First-principles data

Compound; Space group; Functional; Remark; Result; experimental value
orthorhombic tridymite (silicon dioxide); C2221; PET-OMat-S (machine-learned potential); without LO-TO splitting; ω_max(Γ) 1232 cm^-1; SiO2 (rutile (stishovite), P42/mnm): highest zone-centre phonon = 967 cm⁻¹ (Raman scattering)
Ru2Rh3CoAl6; Pmmm; PBE; -; ΔHf -0.9 eV per atom; -